Simulation summary

Within PBEsol, the Ni-Au-Cu compound NiAuCu$_{2}$ [R3m, No. 160] is found to have a c$_{12}$ of 148.3 GPa, a c$_{13}$ of 120.9 GPa, a c$_{33}$ of 279.0 GPa, a c$_{44}$ of 53.23 GPa, a max. atomic spin moment m$_{s}$ of 0.310 Bohr magnetons and an isotropic Poisson ratio (VRH) of 0.354.

the Mn-Tl-Al compound MnTlAl$_{2}$ [I4/mmm, No. 139] was studied in PBEsol (remark: not the ground state), where its c$_{12}$ equals 77.72 GPa, its c$_{13}$ equals 37.66 GPa, its c$_{33}$ equals 140.7 GPa, its c$_{44}$ equals 16.81 GPa, its max. atomic spin moment m$_{s}$ equals 2.567 Bohr magnetons and its isotropic Poisson ratio (VRH) equals 0.340.

Within SOGGA11, the Ir-Co-Cu-Al compound IrCoCuAl [F$\bar{4}$3m, No. 216] is found to have a c$_{12}$ of 167.7 GPa, a c$_{44}$ of 120.6 GPa, a max. atomic spin moment m$_{s}$ of 0.972 Bohr magnetons and an isotropic Poisson ratio (VRH) of 0.338.

trimanganese silicide (Mn$_{3}$Si) [Pm$\bar{3}$m, No. 221] was studied in PBEsol, where its c$_{12}$ equals 218.4 GPa, its c$_{44}$ equals 159.0 GPa, its max. atomic spin moment m$_{s}$ equals 1.611 Bohr magnetons and its isotropic Poisson ratio (VRH) equals 0.350. Experimentally, Mn3Si (Fm-3m) has an ordered moment of 1.72 μB (single crystal, for Mn, single-crystal neutron diffraction).

the Au-Fe-Zn compound AuFe$_{2}$Zn [P4/mmm, No. 123] was studied in PBEsol, where its c$_{12}$ equals 164.0 GPa, its c$_{13}$ equals 139.2 GPa, its c$_{33}$ equals 241.1 GPa, its c$_{44}$ equals 95.40 GPa, its max. atomic spin moment m$_{s}$ equals 2.583 Bohr magnetons and its isotropic Poisson ratio (VRH) equals 0.325.

MgCoO$_{2}$ (magnesium cobalt oxide) [P4/mmm, No. 123] was studied in PBEsol (remark: not the ground state), where its c$_{12}$ equals 149.0 GPa, its c$_{13}$ equals 110.8 GPa, its c$_{33}$ equals 269.2 GPa, its c$_{44}$ equals 91.03 GPa, its max. atomic spin moment m$_{s}$ equals 2.016 Bohr magnetons and its isotropic Poisson ratio (VRH) equals 0.304.

the Cu-Rh-Zn compound CuRh$_{2}$Zn [I$\bar{4}$m2, No. 119] was studied in PBEsol, where its c$_{12}$ equals 186.1 GPa, its c$_{13}$ equals 182.9 GPa, its c$_{33}$ equals 264.4 GPa, its c$_{44}$ equals 100.7 GPa, its max. atomic spin moment m$_{s}$ equals 0.203 Bohr magnetons and its intraband plasma energy for polarisation parallel to the c axis equals 3.181 eV.

Within PBEsol, CoPt2Cu [P4/mmm] is found to have a c$_{12}$ of 125.7 GPa, a c$_{13}$ of 191.3 GPa, a c$_{33}$ of 299.2 GPa, a c$_{44}$ of 123.9 GPa, a max. atomic spin moment m$_{s}$ of 1.976 Bohr magnetons and an isotropic Poisson ratio (VRH) of 0.314.

Mn2FeIn [P4/mmm] was studied in PBEsol, where its c$_{12}$ equals 49.59 GPa, its c$_{13}$ equals 106.0 GPa, its c$_{33}$ equals 138.3 GPa, its c$_{44}$ equals 133.0 GPa, its max. atomic spin moment m$_{s}$ equals 2.594 Bohr magnetons and its isotropic Poisson ratio (VRH) equals 0.269.

Within PBEsol, the Mo-Rh-Al compound MoRh$_{2}$Al [I4/mmm, No. 139] is found to have a c$_{12}$ of 216.5 GPa, a c$_{13}$ of 218.0 GPa, a c$_{33}$ of 337.0 GPa, a c$_{44}$ of 94.43 GPa, a max. atomic spin moment m$_{s}$ of 0.139 Bohr magnetons and a direction-averaged Drude plasma frequency of 4.457 eV.

Within PBEsol, the Mo-Ni-Cu-Al compound MoNiCuAl [F$\bar{4}$3m, No. 216] is found to have a c$_{12}$ of 190.4 GPa, a c$_{44}$ of 94.44 GPa, a max. atomic spin moment m$_{s}$ of 0.516 Bohr magnetons and an isotropic Poisson ratio (VRH) of 0.424.

Within r2SCAN, NiCo2Pd [P4mm] is found to have a c$_{12}$ of 103.0 GPa, a c$_{13}$ of 170.1 GPa, a c$_{33}$ of 267.6 GPa, a c$_{44}$ of 126.7 GPa, a max. atomic spin moment m$_{s}$ of 2.042 Bohr magnetons and an isotropic Poisson ratio (VRH) of 0.308.